Computed values

rhombohedral TaSiC₂ (112̄0) surface (No. 160), 9.6 Å thin film; PBEsol; vacuum work function: 4.1 eV
Si2GeC (P-4m2); MS2 (remark: doubtful: the cell and its end members may not have kept one structure); mixing energy relative to SiGe and SiC in the F4̄3m structure: 439.0 meV atom⁻¹
Y2C2IBr, sheet; PBEsol (remark: doubtful: it includes the strain energy of another functional's geometry); formation enthalpy: -1.1 eV atom⁻¹
Ni2ZnGe (Fm-3m); PBEsol; density of states within about 0.4 eV of the Fermi energy: 0.505 states/eV per atom
Ga3PAs2 (P63mc), (10-10) surface, 6.8 Å film; PBE (remark: doubtful: it includes the strain energy of another functional's geometry); surface energy γ: 0.5 J/m^2
orthorhombic GeSi₂ (010) surface (No. 74), 17.5 Å thick hydrogen-passivated film; PBEsol; CBM depth below vacuum: 3.8 eV
orthorhombic Fe₃Co (100) surface (No. 51), 5.9 Å thin film; PBEsol; net magnetic moment μ: 2.4 μB/atom
trigonal ScGa₂N₃ (No. 156), V(Ga) (q = 0) defect (site 2 of 4), supercell size: 48 atoms; r²SCAN (remark: doubtful); theoretical widest gap in the density of states around E_F: 0.919 eV
NiSi2P3 (Imm2), (100) surface, 10.5 Å film; PBEsol; vacuum work function: 5.3 eV
ferroelectric LiTaO₃, Ta(Li) (q = 0) defect, supercell size: 40 atoms; PBEsol; net μ_spin per cell: 2 Bohr magnetons
Cu3Au-type PtCu₃ (111) surface, 8.6 Å thin film; WC (remark: doubtful: it includes the strain energy of another functional's geometry); surface energy γ: 1.8 J/m^2
wurtzite GaP; revPBE; average volume per atom: 22 Å³/atom [measured: GaP (F-43m): volume 20.24 Å³/atom (diffraction)]
orthorhombic Al₄P₃As (No. 38), V(P) (q = 0) defect (site 1 of 2), supercell size: 32 atoms; PBE; average displacement of first-nearest-neighbor atoms away from the defect site: -0.137 Å; maximum host-atom displacement: 0.628 Å
wurtzite AlN (P63mc), under -1.5% of biaxial strain in the (0001) plane; HSE06@PBE; theoretical widest gap in the density of states around E_F: 5.718 eV; theoretical highest occupied to lowest unoccupied eigenvalue gap: 5.718 eV [measured: unstrained AlN (wurtzite, P63mc): band gap 6.2 eV (298 K)]
orthorhombic PtPd₅Si₃ (No. 38); PW91 (remark: doubtful: it includes the strain energy of another functional's geometry); formation enthalpy: -0.7 eV atom⁻¹
InGaSeTe (Cm), sheet, 3 layers; LDA (remark: doubtful); ionization potential (IP): 5.3 eV